Q: What does HSE give for PtSr3O4 [I4/mmm] (on the lattice of Ba3PtO4)?
A: The nearest-neighbor distance averaged over all atoms is 2.321 Å and the mean first-shell distance at the Sr site is 2.790 Å.

Q: What does LDA give for ZnCaK2STe2 [Cm]?
A: The directionally averaged hole effective mass (harmonic mean) is 0.700 m₀.

Q: What does r²SCAN give for NbTa2LiO8 [C2]?
A: The E_form is -2.98 eV atom⁻¹.

Q: What does GGA-PBEsol give for AgCd [I41/amd]?
A: The atomic volume is 18.1 Å^3/atom.
In experiments on AgCd (Pm-3m), the volume is 18.46 Å³/atom (diffraction).

Task: estimate the optPBE-vdW result for HfTi3Ga2N2 [P3m1] (on the lattice of HfV3Ga2N2).
Answer: DOS near EF (about ±0.2 eV) 0.346 states/eV per atom

Task: estimate the DD-r2SCANH result for K2RbSc3Te6 [Cm].
Answer: theoretical smallest direct gap 2.497 eV

Q: What does LDA give for InAgCa2Te4 [I-42m]?
A: The E_form is -0.73 eV atom⁻¹.

Task: estimate the GGA-PBEsol result for BiCaSrBr [R3m].
Answer: C13 16.75 GPa, C33 28.30 GPa, C44 12.49 GPa, ν_VRH 0.302, polycrystalline longitudinal sound velocity 2.780 km s⁻¹ and speed of sound (shear waves, polycrystal) 1.480 km s⁻¹

Task: estimate the LDA result for ordered Ba0.5Sr0.5WO4 [I-4].
Answer: atomic volume 14.8 Å^3/atom

Q: What does AM05 give for AlBP2 [P3m1] (+2% uniaxial strain along [11-20], other dimensions held)?
A: The theoretical energy gap is 0.41 eV.

Q: What does GGA-PBEsol give for Mo3NbHf [R3m]?
A: The intrinsic resistivity at 300 K is 10.3 uOhm cm.

Q: What does GGA-PBEsol give for ZrScGe2As2 [P4mm]?
A: The lowest Γ-point phonon frequency excluding acoustic modes (imaginary reported as negative) is 71.67 cm^-1.

Task: estimate the HSE result for Au2SrBa4S7O [Cm] (-1.5% biaxial strain in the (100) plane).
Answer: theoretical energy gap 1.18 eV

Task: estimate the HISS+SOC result for PbCaSO6 [P312].
Answer: lowest Γ-point phonon frequency excluding acoustic modes (imaginary reported as negative) 83.10 cm^-1

Q: What does GGA-PBEsol give for Pb4GeSe2Te3 [R3m] (remark: doubtful)?
A: The directionally averaged hole effective mass (harmonic mean) is 0.114 m₀.

Task: estimate the HSE result for AlRu3Nb4 [P4/mmm].
Answer: E_form -0.33 eV atom⁻¹

Q: What does r²SCAN give for AuRhIn2 [P4/mmm] (on the lattice of IrRhIn2)?
A: The (ρλ)_ab is 9.439 10⁻¹⁶ Ω m² and the ρλ figure of merit for c-axis transport is 12.37 10⁻¹⁶ Ω m².

Task: estimate the GGA-PBEsol result for ordered Cd0.2Hg0.8Se [I-4m2] (remark: doubtful).
Answer: κph(300 K) perpendicular to the c axis 1.085 W m-1 K-1

Task: estimate the optPBE-vdW result for PtNiF6 [R-3].
Answer: magnetic moment per atom 0.25 Bohr magnetons per atom
Experimentally, it has a saturation moment per atom of 0.136 μB (LiSbF6 type, 4.2 K, magnetization vs 1/H).

Q: What does r²SCAN give for MgRb2C2O6 [R-3m]?
A: The lowest Γ-point phonon frequency excluding acoustic modes (imaginary reported as negative) is 79.69 cm^-1, the lattice thermal conductivity (κxx + κyy + κzz)/3 at 300 K is 1.899 W m-1 K-1, the κph(300 K) perpendicular to the c axis is 2.333 W m-1 K-1, the lattice thermal conductivity κL along c at 300 K is 1.030 W m-1 K-1 and the average κL at 300 K (isotopically pure) is 1.908 W m-1 K-1.

Q: What does rev-vdW-DF2 give for CaZr2Pd2 [I4/mmm]?
A: The E_form is -0.41 eV atom⁻¹.

Task: estimate the r²SCAN result for Ag3Pt [Pm-3m] (+2% biaxial strain in the (111) plane).
Answer: lowest Γ-point phonon frequency excluding acoustic modes (imaginary reported as negative) 100.3 cm^-1

Task: estimate the rMGGAC result for ordered ZrS0.5Se0.5Te [P3m1] (-3% biaxial strain in the (0001) plane, other dimensions held).
Answer: DOS near EF (about ±0.2 eV) 0.175 states/eV per atom

Q: What does GGA-PBEsol give for ZnCa3O4 [Cmmm] (-1.6% uniaxial strain along [001])?
A: The atomic volume is 12.5 Å^3/atom.